## magnesium monosulfide (P4₂/mnm, tetragonal)
PBEsol results
volume: 23.5 Å^3/atom
observed: MgS (Fm-3m): volume = 17.61 Å³/atom (diffraction)

## CsHg₂GaSe₄ (I222, orthorhombic)
r2SCAN+D3(BJ)-ATM results
formation energy from the elements: -0.70 eV per atom